Computed values

Experiment gives CsCl (Pm-3m) a volume of 35.04 Å³/atom (diffraction). When B2 caesium chloride is calculated with PBEsol, the mean atomic volume is 33.7 Å³/atom.

We ran PBEsol on HfNb3O8 in Pmmm and found that its mean atomic volume is 11.9 Å³/atom.

In the lab, AuTl2 (I4/mcm) shows a volume of 24.60 Å³/atom (diffraction). We ran SevenNet-0 (machine-learned potential) on AuTl2 in I4/mcm and found that its mean atomic volume is 26.8 Å³/atom.

We ran PBE on Sc2GaAlO6 in R3 and found that its mean atomic volume is 10.5 Å³/atom.